Ir2ZnB2 (I4/mmm): theory against experiment

Lattice constant c: calculated: PBE 12.72 Å; PBEsol 12.56 Å | lab: 12.621 Å (diffraction)
Volume: calculated: MACE-MPA-0 (machine-learned potential) 11.29 Å³/atom; r²SCAN 11.1 Å³/atom; PBE 11.37 Å³/atom; revPBE 11.47 Å³/atom; WC 11.03 Å³/atom; revTPSS 10.86 Å³/atom; PET-OMAD-S+D3(BJ) (machine-learned potential) 10.68 Å³/atom; PBEsol 11.01 Å³/atom; PET-OMat-S (machine-learned potential) 11.39 Å³/atom | lab: 11.08 Å³/atom (diffraction)
Lattice constant a: calculated: PBE 2.989 Å; PBEsol 2.955 Å | lab: 2.963 Å (diffraction)